Computed values

Compound  Symmetry  Case  Theory  Remark  Result  measured
L10 CoPt  -  (110) slab, 11.4 Å film  GGA-PBE  -  calculated band gap 0.00 eV  bulk CoPt (phase not stated): band gap 0 eV (metallic, no gap)
BaTiO3  Cmm2, #35  neutral titanium interstitial, under +2.4% of biaxial strain in the (110) plane, 30-atom cell  GGA-PBE  doubtful: the moment doesn't fit the electron count, so bands are partly filled on this k-mesh  calculated widest gap near the Fermi level 2.104 eV; calculated gap between filled and empty levels 0.000 eV  undoped BaTiO3 (tetragonal, P4mm): band gap 3.2 eV (approximate)
Ni2SiO4 spinel  -  -  MS2  -  largest spin moment on one atom 1.679 μB  Ni2SiO4 (Pnma): ordered moment 2.08 μB (for Ni, 2 K, neutron powder diffraction)
C40 NbSi2  P6_422, #181  -  GGA-PBEsol  -  density of states within about 0.2 eV of the Fermi level 0.391 states/eV per atom  -